MnCoSb4 (P2/m) was studied in MACE-MPA-0 (machine-learned potential), where its softest optical mode frequency at q = 0 (negative if unstable) equals 91.64 cm⁻¹.
The (100) surface of CoRuSi2 (P2_1) (9.1 Å thick film) was studied in PBEsol, where its E_surf equals 2.7 J/m².
The (11-20) surface of Al2InP3 (P3m1) (4.0 Å thick film) was studied in HSEsol, where its EA equals 3.5 eV.
Within MACE-MPA-0 (machine-learned potential), a neutral Hf vacancy (site 1 of 2) in Hf2GeSiO8 (I-4) (24-atom cell, from the pure elements) is found to have a defect formation energy of 16.5 eV.
The (010) surface of AlCu3 (P2_1/m) (4.0 Å thick film) was studied in r2SCAN (remark: doubtful: it includes the strain energy of another functional's geometry), where its E_surf equals 1.7 J/m².
The (100) surface of α-CsF2H (12.2 Å thick film) was studied in PBEsol, where its E_surf equals 0.2 J/m².
Within BLYP, N replacing O (NO) in CsO2 (I4/mmm) ((001)-oriented, in-plane biaxial strain of -2%, 1 of 16 sites doped) (remark: doubtful: it includes the strain energy of another functional's geometry) is found to have a substitution energy E_sub of 1.3 eV.
The (11-20) surface of δ1-MoN (12.8 Å thick film) was studied in r2SCAN, where its DOS within ~0.2 eV of E_F equals 0.528 states/eV per atom.
Within PBEsol, Sb replacing vanadium (Sb_V) (next to 6 N) in CNRuV (P3m1) (site fraction 1/8) is found to have a substitution energy E_sub of 7.3 eV.
Within r2SCAN, the (100) surface of Al2NiPt (P2_1) (4.7 Å thick film) (remark: doubtful: it includes the strain energy of another functional's geometry) is found to have an E_surf of 1.7 J/m².
Within CHGNet 0.3.0 (machine-learned potential), the (110) surface of fcc Pd (4.2 Å thick film) is found to have an E_surf of 1.3 J/m². In the lab, Pd (fcc, Fm-3m) shows a mean surface energy of 2.1 J/m².
Within PBEsol, the (100) surface of Cu2Se2Tl (I4/mmm) (7.6 Å thick film) is found to have an E_surf of 0.5 J/m².
Within PBE, In substituting for Ge in Zn2SnGeO6 (R3) (1 in 4) (remark: doubtful) is found to have a total magnetic moment per cell of 0.087 Bohr magnetons and a max. atomic spin moment m_s of 0.008 Bohr magnetons.
Within LDA, a neutral Al-on-Pt antisite defect (AlPt) in Al2LiPt (Fm-3m) (32-atom simulation cell, with respect to the elemental phases) (remark: doubtful: it includes the strain energy of another functional's geometry) is found to have a defect formation energy of 3.3 eV.
Ta replacing Zr (TaZr) in BaO6SrZr2 (I-42m) (site fraction 1/8) was studied in LDA (remark: doubtful: it includes the strain energy of another functional's geometry), where its substitution energy E_sub equals 2.2 eV.
The (100) surface of HfZrCu (I4mm) (7.9 Å film) was studied in PET-MAD-S 1.6 (machine-learned potential), where its E_surf equals 2.1 J/m².
The (001) surface of FeB-type BMn (6.1 Å thick film) was studied in PET-OMat-S (machine-learned potential), where its E_surf equals 3.2 J/m².
Within PBEsol, a neutral vacant Cd site (VCd) in CdHgTe2 (P3m1) (36-site supercell) is found to have a calculated HOMO-LUMO gap of 0.000 eV.
Within Tersoff (force field), Si-I is found to have a V/N of 20 A^3/atom. Measurements on Si (Fd-3m) find a volume of 20.02 Å³/atom (300 K, diffraction).
The (110) surface of Au (Im-3m) (7.0 Å thick film) was studied in PBE, where its mean distance to the closest neighbouring atom equals 2.859 Å, its distance between the top and bottom atomic planes of the slab equals 4.667 Å and its shortest interatomic distance d_min equals 2.859 Å.
Within optB88-vdW, MoSTe (P-3m1) (remark: doubtful: it includes the strain energy of another functional's geometry) is found to have a formation energy from the elements of -0.5 eV/atom.
GeSnSi2O8 (P2/m) was studied in SevenNet-l3i5+D3(BJ) (machine-learned potential), where its G_Hill equals 142.2 GPa, its Young's modulus E in the Hill approximation equals 355.7 GPa, its highest phonon frequency at q = 0 for the cell used in the calculation equals 910.1 cm⁻¹ and its ΔE_mix vs. P2/m GeSi3O8 and P2/m GeSn3O8 equals 64.23 meV atom⁻¹.
Within PBE+D3(BJ), beta-N4Si3 (remark: doubtful: it includes the strain energy of another functional's geometry) is found to have a formation energy from the elements of -1.2 eV/atom. When it is measured, the formation enthalpy is -828 kJ/mol (powder, 298.15 K, fluorine combustion calorimetry).
C substituting for N (site 1 of 2) in β-Cr2N (P-31m) (1 in 9) was studied in r2SCAN, where its DOS within ~0.4 eV of E_F equals 1.015 states/eV per atom.